Calculations on Ti substituting for Hf in HfMoCN (P3m1) (1 in 9) with r2SCAN+SOC yield an electronic DOS in a window of about ±0.4 eV centered on the Fermi energy of 0.381 states/eV per atom. With PBE, we obtain for NaFeAs(100) surface (P4/nmm) (5.9 Å thick film) (remark: doubtful) a γ_surf of 0.71 J/m^2. Calculations on Cu3Zn(11-20) surface (R-3m) (5.1 Å thick film) with LDA yield a mean distance to the closest neighbouring atom of 2.417 Å, a slab thickness between the outermost nuclei of 3.913 Å and a min. internuclear distance of 2.401 Å. When TiZrO4 (alloy, Pbcn) is measured, the band gap is 3.65 eV (diffuse reflectance at room temperature). Calculations on TiZrO4 (Cmmm) with PBE yield a calculated band gap E_g of 2.09 eV. With LDA, we obtain for ZrN(10-10) surface (P6_3/mmc) (8.3 Å thick film) an electronic DOS in a window of about ±0.2 eV centered on the Fermi energy of 0.391 states/eV per atom. Calculations on Al2NP(11-20) surface (R3m) (6.9 Å thick film) with PBEsol yield an ionization potential (IP) of 5.27 eV. Measurements on In2O3 (Ia-3) find an electron affinity of 4.5 eV. With PBEsol, we obtain for Rh2O3(II)-type In2O3(010) surface (5.5 Å thick film) a CBM depth below vacuum of 5.63 eV. With MACE-MPA-0 (machine-learned potential), we obtain for GaAl2As3(100) surface (Imm2) (8.0 Å thick film) a γ_surf of 0.62 J/m^2. Calculations on a Sb(S) center (site 5 of 6) in WMoS3Se (Cm) (Sb doping level: 16.7%) with HSE06 yield a calculated max. energy gap near E_F of 0.205 eV and a calculated energy separation between the highest filled and lowest empty states of 0.000 eV. With PBEsol, we obtain for Sr3Ca3Au2Zn2 (Amm2) a formation enthalpy of -0.39 eV/atom. Calculations on Sb4SeTe5(010) surface (Cm) (6.3 Å thick film) with PBE yield a mean distance to the closest neighbouring atom of 2.806 Å, a slab thickness between the outermost nuclei of 6.878 Å and a min. internuclear distance of 2.585 Å. With PBE, we obtain for a neutral V(Sb) center (next to 3 Ga and 1 In) in In2GaSbAs2 (P3m1) (36-site supercell) a maximum site-projected spin moment of 0.072 Bohr magnetons. Calculations on WP(11-20) surface (P-6m2) (6.4 Å thick film) with LDA (remark: doubtful: it includes the strain energy of another functional's geometry) yield a γ_surf of 2.76 J/m^2. With PBE, we obtain for a neutral O(i) center in PbWO4 (C2/c) (24-atom cell, chemical potentials of the pure elements) (remark: doubtful: it includes the strain energy of another functional's geometry) a formation energy E_f of 2.32 eV. With PBE, we obtain for MgZn3S2Te2 (P3m1) a calculated band gap E_g of 0.50 eV. Calculations on a nanosheet of CdMnBr2Cl2 with PBEsol (remark: doubtful) yield an electron effective mass of 0.81 m_e. Calculations on HfGeSi4N8 (Pm) with GFN1-xTB (tight binding) yield a shear sound speed (polycrystalline) of 3.401 km/s and a θ_D from the mean sound velocity of 494.6 K. Calculations on calcite CaCO3 (R-3c) with HSE06@PBE yield a calculated band gap E_g of 7.21 eV. With r²SCAN, we obtain for PdPt(100) surface (P4/nmm) (8.2 Å thick film) a calculated band gap E_g of 0.00 eV. With r²SCAN, we obtain for a (0001) surface slab of Mg3Au (thickness ≈ 8 Å) a work function φ of 3.34 eV. With PBE, we obtain for the (11-20) surface of wurtzite SiGe (P63mc) (7.9 Å film, hydrogen-capped) a centre-to-centre vertical distance between the film's highest and lowest atoms other than hydrogen of 5.847 Å and a closest contact distance among atoms other than hydrogen of 2.402 Å. Calculations on Mo3CrN4(11-20) surface (P-6m2) (4.2 Å thick film) with LDA (remark: doubtful) yield a work function φ of 4.59 eV. Calculations on Be2Cd2Se3Te (Pmm2) with SevenNet-l3i5 (machine-learned potential) yield an atomic volume of 24.6 Å3/atom. Calculations on a neutral La vacancy in LaIn3 (Pm-3m) (32-atom cell, La-rich) with SevenNet-0 (machine-learned potential) yield a formation energy E_f of 2.32 eV. Calculations on TaNbP2 (Pc) with r²SCAN yield an atomic volume of 15.8 Å3/atom. Calculations on FeCoB(110) surface (Fmmm) (7.1 Å thick film) with r²SCAN yield a total magnetic moment per atom of 1.24 μB/atom. With PET-MAD-S 1.6+D3(BJ) (machine-learned potential), we obtain for In2Ga3AlAs5P (P1) a G_Hill of 36.34 GPa, a Young's modulus (Voigt–Reuss–Hill average) of 91.94 GPa, an ω_max(Γ) of the simulation cell of 385.6 cm-1, a ΔE_mix vs. C2 In2Ga3AlAs6 and C2 In2Ga3AlP6 of 2.500 meV/atom, an isotropic Poisson ratio (VRH) of 0.265 and an empirical Vickers hardness estimate of 5.487 GPa. Calculations on Li3GaAl2O6(100) surface (C2/m) (4.3 Å thick film) with PBEsol yield an ionization potential (IP) of 4.59 eV. With PET-OMAD-S (machine-learned potential), we obtain for TiGeSi(001) surface (C2/c) (8.7 Å thick film) a γ_surf of 1.79 J/m^2. With LDA, we obtain for Ba2SrCaTi4O12 (I4/mmm) a theoretical density of 5.576 g cm⁻³, a mean distance to the closest neighbouring atom of 2.086 Å, a unit-cell edge length a of 5.493 Å, a c lattice constant of 15.51 Å, an average nearest-neighbor distance around Sr (CN = 12) of 2.710 Å and an average nearest-neighbor distance around Ca (CN = 12) of 2.700 Å. Calculations on TiMo(010) surface (Cmmm) (9.2 Å thick film) with r²SCAN (remark: doubtful: it includes the strain energy of another functional's geometry) yield a γ_surf of 2.34 J/m^2. Calculations on a nanosheet of BaBiS2F with HSE06@PBE yield an ionization potential (IP) of 5.79 eV.